Within PET-OMat-S (machine-learned potential), Ba2CaAu (Pmmn) is found to have a V/N of 45.4 Å³/atom. Within PBEsol, La2Pt8NiPd (P6_3/mmc) is found to have an E_form of -0.69 eV atom⁻¹. Pb2Hf7O16 (R-3) was studied in r2SCAN, where its E_form equals -3.49 eV atom⁻¹. Ca4Ir2Pt2AlGa (C2) was studied in HSE06, where its electronic density of states near the Fermi level (within about 0.2 eV) equals 0.358 states/eV per atom. Ba2ScTaO6 (P4/mmm) was studied in SevenNet-0 (machine-learned potential), where its V/N equals 14.4 Å³/atom. V4N (Pm-3m) ((110)-plane biaxial strain: +0.5%) was studied in r2SCAN, where its electronic density of states near the Fermi level (within about 0.2 eV) equals 1.121 states/eV per atom, its strain energy equals -0.387 meV per atom and its average in-plane normal stress (+ tensile, − compressive) equals -1.272 GPa. Within HSE06, MgCd4Zn3Se8 (P3m1) is found to have an E_form of -0.86 eV atom⁻¹. 1T-TiS2 (P-3m1) was studied in GFN1-xTB (tight binding) (remark: doubtful: it relaxed to a cell whose proportions differ from the given one's by over 8%), where its V/N equals 17.3 Å³/atom. When it is measured, the volume is 19.14 Å³/atom (diffraction). A 2D form of indium monoselenide (uniaxial Δa/a0 = +1.6% at fixed transverse dimensions, with a the shortest lattice vector) was studied in PBE0@PBE, where its CBM depth below vacuum equals 3.99 eV. Within rigid-ion Morse (force field), tetragonal CaTiO3 (I4/mcm) (+1.5% uniaxial strain along [110]) is found to have a lowest zone-center optical phonon frequency (negative if imaginary) of -99.48 cm-1. Within r²SCAN+D3(BJ), C6H8B2O4 (P-1) (remark: doubtful) is found to have a harmonic average of the effective mass of holes over crystal directions of 1.522 m0. MoPt2Cd (P4/mmm) was studied in LDA, where its E_form equals -0.37 eV atom⁻¹. Ba2ScFeO6 (P4/mmm) (spins up-up-down) was studied in rVV10 (remark: doubtful), where its energy referenced to the calculation started from parallel spins equals 53.31 meV per Fe atom. Within HSE06, ordered Sr0.5Ca0.5O (R-3m) ((0001)-plane biaxial strain: -2%) is found to have a computed band gap of 4.89 eV. GeRhF6 (R-3) was studied in LDA, where its net spin moment equals 0.13 μB per atom. RbAlP (C2/m) (+1.6% [010] uniaxial strain, lateral dimensions fixed) was studied in GLLB-SC, where its harmonic average of the effective mass of holes over crystal directions equals 0.572 m0. BaSrPt2Ga3 (Cm) was studied in PBEsol, where its electronic density of states near the Fermi level (within about 0.2 eV) equals 0.467 states/eV per atom. Within WC, B6P3AsSb2 (P3m1) is found to have a computed band gap of 0.19 eV. CsLaSn2O6 (P4/mmm) was studied in PBEsol, where its conduction-band effective mass equals 0.18 m0. Within r2SCAN, LiCaLuF6 (P3) (+0.8% [1-100] uniaxial strain) is found to have a V/N of 11.2 Å³/atom. Ba7Bi3S2 (I4/mmm) was studied in PBEsol, where its electronic density of states near the Fermi level (within about 0.4 eV) equals 0.423 states/eV per atom. Mg2ZnBN3 (P6_3/mmc) ((0001)-plane biaxial strain: -1.5%) was studied in r2SCAN, where its conduction-band effective mass equals 0.25 m0. Within vdW-DF-cx, Pb2Zn2S3Te (Amm2) is found to have a V/N of 27.3 Å³/atom. Within vdW-DF-C09, tin monoselenide (P2_1/m) (-3% [100] uniaxial strain, lateral dimensions fixed) (remark: doubtful: the gap is so narrow that the bands may be inverted) is found to have a conduction-band effective mass of 0.19 m0.